* Y₄Ti₃O₁₂ [P1]: DD-RSH-CAM with spin-orbit coupling theoretical band gap 5.9 eV
* Ca3SbN [P63/mmc]: HSE theoretical band gap 1.7 eV
* Hf₂ZrN₄ [Pnma]: DD-r2SCANH with spin-orbit coupling theoretical band gap 2.1 eV
* LiCuZrTe3 [Pnma]: B3LYP theoretical band gap 1.1 eV
* SrCa₂(PO₄)₂ [R3̄]: G0W0 with spin-orbit coupling theoretical band gap 8.9 eV
* rhombohedral YOF [R-3m]: DD-RSH-CAM with spin-orbit coupling theoretical band gap 8.5 eV [expt.: band gap = 7.2 eV (powder)]
* stillwellite-type LaSiBO₅ [P3₁]: HSE theoretical band gap 7.2 eV
* double perovskite La₂CuIrO₆ [P2₁/c]: r²SCAN theoretical band gap 0.0 eV
* MgGa₂SiN₄ [I4̄2m]: DD-r2SCANH with spin-orbit coupling theoretical band gap 4.9 eV
* CaMg₄Ag₂ [P4₂/mnm]: r²SCAN theoretical band gap 0.0 eV
* NbCoSn half-Heusler: r²SCAN theoretical band gap 1.2 eV
* CsGdS₄ [P4/nbm]: HSE theoretical band gap 2.1 eV
* La₃MnFeS₇ [P6₃]: HSE theoretical band gap 2.3 eV
* TmFe₅B₂ [Immm]: r²SCAN (remark: 4f levels left out) theoretical band gap 0.0 eV
* LiSiBO₄ [I4̄]: HSE theoretical band gap 8.7 eV
* MgBeSe₂ [I4̄2d]: HSE theoretical band gap 3.6 eV
* Li₃Cd [I4/mmm]: r²SCAN theoretical band gap 0.0 eV
* Ba₈SrB₆N₁₂ [Pm3̄m]: HSE theoretical band gap 3.2 eV
* LiYSiO₄ [P2₁/c]: G0W0 with spin-orbit coupling theoretical band gap 8.2 eV
* AgAsO₃ [R3̄]: HSE theoretical band gap 2.2 eV
* CaAl₂P₂ [P6₃/mmc]: HSE theoretical band gap 0.9 eV
* Ag₃Te₂ [C2/m]: HSE theoretical band gap 0.4 eV
* Bi3TaO7 [P-1]: DD-RSH-CAM with spin-orbit coupling theoretical band gap 4.4 eV
* Ag₂HgSiTeS₃ [Cm]: r2SCAN+rVV10 theoretical band gap 0.5 eV
* Sr₄PtO₆ [R3̄c]: G0W0 with spin-orbit coupling theoretical band gap 4.4 eV
* La₂ZnO₄ [Cmce]: HSE theoretical band gap 3.3 eV
* Sr₃Ge₂O₇ [P2₁/c]: r2SCANh theoretical band gap 5.0 eV
* ScIn2Cl5 [C2/c]: HSE theoretical band gap 3.0 eV
* BaSn(PO₄)₂ [C2/m]: r2SCAN+rVV10 theoretical band gap 4.8 eV [expt.: optical gap = 3.65 eV (UV absorption edge, UV-Vis absorption)]
* La₃WO₆(BO₃) [P6₃]: HSE theoretical band gap 5.0 eV
* SbO(PO4) [P212121]: r²SCAN theoretical band gap 3.5 eV
* tetragonal yttrium pyrogermanate: an optimally tuned hybrid with spin-orbit coupling theoretical band gap 7.0 eV